Calculated properties

Cs5F4Cl (C2/m) (+1.12% shear strain between [100] and [010]) was studied in DFT-r2SCAN (remark: without LO-TO splitting), where its highest zone-center phonon frequency equals 200 cm⁻¹.

monoclinic Pb4CaSe3S2 (Cm) was studied in DFT-PBEsol (remark: without LO-TO splitting), where its highest zone-center phonon frequency equals 207 cm⁻¹.

MgCd3S2Se2 (R3m) (-2% biaxial strain in the (0001) plane) was studied in DFT-r2SCAN (remark: without LO-TO splitting), where its highest zone-center phonon frequency equals 319 cm⁻¹.

Within DFT-PBEsol, wurtzite ZnTe (P63mc) (remark: without LO-TO splitting) is found to have a highest zone-center phonon frequency of 184 cm⁻¹. Experiment gives ZnTe (zinc blende, F-43m) a highest zone-centre phonon of 177 cm⁻¹ (single crystal, 300 K, off-resonance Raman).